Computed values

Rh-Cu compound RhCu (P$\bar{6}$m2, no. 187)
functional: SevenNet-l3i5 (machine-learned potential)
remark: without LO-TO splitting
ω$_{max}$(Γ): 246 1/cm

SnO$_{2}$ (tin dioxide) (P4$_{2}$/nmc, no. 137)
functional: r2SCAN meta-GGA
atomic volume: 11.4 Å³ per atom
experiment: SnO2 (P42/mnm): volume 11.91 Å³/atom (diffraction)

Ga4Se3S (P-6m2)
functional: PBEsol+D3
remark: doubtful: it includes the strain energy of another functional's geometry
formation enthalpy: -0.64 eV per atom

CuO (P42/mnm)
functional: PET-OMat-S (machine-learned potential)
remark: doubtful: the cell is unstable against strain in DFT
Hill shear modulus: 9.82 GPa
Young's modulus E in the Hill approximation: 28.75 GPa
C$_{11}$: 174.8 GPa
C$_{12}$: 110.7 GPa
C$_{13}$: 111.3 GPa
C$_{33}$: 165.4 GPa
experiment: CuO (C2/c): shear modulus 47 GPa (polycrystal, measured elastic data extrapolated to full density), Young's modulus 125 GPa (polycrystal, measured elastic data extrapolated to full density)

Ag3Cu3Sn2 (Pm), +3% uniaxial strain along [100], other dimensions held
functional: PET-OMAD-S (machine-learned potential)
ΔE vs. the undeformed cell: 5.218 meV/atom
σ (uniaxial, tension positive): 3.337 GPa

sodium mercury oxide Na$_{2}$HgO$_{2}$ (I4/mmm, no. 139), +2.4% biaxial strain in (001), no Poisson relaxation
functional: PW91
remark: doubtful
reciprocal of the direction-averaged inverse hole effective mass: 1.988 m_0

Zn$_{2}$SnSiO$_{6}$ (R3, no. 146), +2.4% biaxial strain in (0001), no Poisson relaxation
functional: PBE0@PBE
calculated band gap: 4.55 eV

C (carbon) (Fd$\bar{3}$m, no. 227)
functional: DFT (PBE)
electron effective mass m*: 0.40 m_0
experiment: electron mass 0.386 m_e (diamond, single crystal, conductivity, time-resolved cyclotron resonance)

zirconium niobium nitride ZrNb$_{7}$N$_{8}$ (C2/m, no. 12), +1% equibiaxial strain in (010)
functional: PET-OMAD-S (machine-learned potential)
ΔE vs. the undeformed cell: 3.171 meV/atom
average of the two in-plane principal stresses (tension taken as positive): 4.464 GPa

Ga$_{6}$PAs$_{5}$ (P3m1, no. 156), +2.4% equibiaxial strain in (10$\bar{1}$0)
functional: DFT-LDA
remark: doubtful: the gap is so narrow that the bands may be crossed or inverted
calculated band gap: 0.07 eV

Sr2HfSnO6 (P4/mmm), at 5 GPa
functional: PBE0@PBE
calculated band gap: 5.48 eV

Ti$_{2}$SSe$_{3}$ (P3m1, no. 156)
functional: optB88-vdW
atomic volume: 22.1 Å³ per atom

Ru-Ir compound RuIr (Pm$\bar{3}$m, no. 221), keeping the RuAl lattice
functional: DFT-LDA
DOS near E$_{F}$ (about ±0.2 eV): 2.078 states/eV per atom
⟨v$_{F}$⟩: 3.001 10⁵ m/s
largest local magnetic moment (spin contribution): 0.000 μ_B

Eu2Co15Ga2 (R-3m)
functional: PBE+U
formation enthalpy: 0.03 eV per atom

tin hafnium selenide SnHf$_{3}$Se$_{8}$ (P$\bar{4}$, no. 81)
functional: GLLB-SC
electron effective mass m*: 0.64 m_0

gold silicide Au$_{2}$Si (P6$_{3}$/mmc, no. 194)
functional: AM05
DOS near E$_{F}$ (about ±0.2 eV): 0.276 states/eV per atom

scandium gallium nitride Sc$_{4}$GaN$_{5}$ (I4/m, no. 87)
functional: MACE-MPA-0 (machine-learned potential)
remark: without LO-TO splitting
ω$_{max}$(Γ): 552 1/cm

gallium scandium oxide GaScO$_{3}$ (R3, no. 146)
functional: PET-MAD-S 1.6 (machine-learned potential)
Hill shear modulus: 83.09 GPa
Young's modulus E in the Hill approximation: 214.4 GPa
C$_{11}$: 348.8 GPa
C$_{12}$: 138.9 GPa
C$_{13}$: 84.83 GPa
C$_{33}$: 251.1 GPa

zirconium titanium silicide ZrTi$_{3}$Si$_{8}$ (Amm2, no. 38), uniaxial strain ∥ [100]: +1.5%
functional: DFT (PBEsol)
remark: doubtful: the average over energy may be far from the value at the Fermi level itself, and can even change the other way
DOS near E$_{F}$ (about ±0.4 eV): 0.284 states/eV per atom

titanium tantalum niobium oxide TiTa$_{2}$NbO$_{8}$ (Immm, no. 71)
functional: DFT (PBEsol)
atomic volume: 11.4 Å³ per atom

lithium iron sulfide LiFeS$_{2}$ (C2/m, no. 12)
functional: MS2
net spin moment: 0.00 Bohr magnetons per atom

BaLiTeF (P4/nmm, no. 129), -2.4% equibiaxial strain in (110)
functional: DFT (PBEsol)
lattice parameter along the a axis: 4.460 Å
lattice constant c: 9.385 Å
mass density: 5.179 g/cm3
⟨d$_{NN}$⟩: 2.690 Å
shortest Ba–neighbor distance in the first coordination shell: 2.633 Å
d$_{max}$ from Ba to its first coordination shell: 2.633 Å

Pt-Mn-Al compound Pt$_{4}$Mn$_{3}$Al (Im$\bar{3}$m, no. 229)
functional: MACE-MPA-0 (machine-learned potential)
remark: not the ground state
lowest q = 0 optical phonon frequency ν$_{opt}$ (minus sign if imaginary): 34.65 1/cm

beta-molybdenum digermanide, +0.5% equibiaxial strain in (001)
functional: DFT (PBE)
atomic volume: 15.5 Å³ per atom
experiment: unstrained MoGe2 (Pnma): volume 15.65 Å³/atom (diffraction)

rock-salt strontium selenide, uniaxial strain ∥ [001]: +1.2%
functional: SevenNet-0 (machine-learned potential)
ΔE vs. the undeformed cell: 1.009 meV/atom
σ (uniaxial, tension positive): 0.846 GPa

gallium yttrium nitride GaYN$_{2}$ (P4/mmm, no. 123)
functional: DFT (PBE)
mass density: 6.024 g/cm3
⟨d$_{NN}$⟩: 2.330 Å
lattice parameter along the a axis: 3.323 Å
lattice constant c: 4.660 Å
mean Y-site bond distance (CN = 6): 2.343 Å

WC-type VN (P-6m2)
functional: DFT (PBE)
C$_{33}$: 890.5 GPa
C$_{44}$: 267.2 GPa

scandium gallium aluminum nitride Sc$_{2}$GaAlN$_{4}$ (P3m1, no. 156)
functional: DFT (PBE)
reciprocal of the direction-averaged inverse hole effective mass: 3.358 m_0

lead zirconium titanium oxide Pb$_{3}$ZrTi$_{2}$O$_{9}$ (Pmm2, no. 25), uniaxial strain ∥ [100]: -0.75%
functional: DFT (PBEsol)
remark: doubtful
electron effective mass m*: 1.08 m_0

Co-Pd-Ni compound Co$_{2}$PdNi$_{2}$ (R$\bar{3}$m, no. 166), +2% equibiaxial strain in (0001)
functional: r2SCAN meta-GGA
net spin moment: 1.13 Bohr magnetons per atom

CuAu-I ordered GaInAs$_{2}$ (P$\bar{4}$m2, no. 115), at a pressure of 1.5 GPa
functional: HSE06 hybrid DFT
calculated min. direct gap: 0.801 eV
experiment: Ga0.5In0.5As (alloy, F-43m): band gap 0.72 eV (polycrystal, 300 K, direct, n = 5e16 to 2.5e18 cm-3, photoconductivity)

CsSnI$_{2}$Br perovskite (P4/mmm, no. 123), uniaxial strain ∥ [100]: +1.5%
functional: DFT (PBEsol)
atomic volume: 44.5 Å³ per atom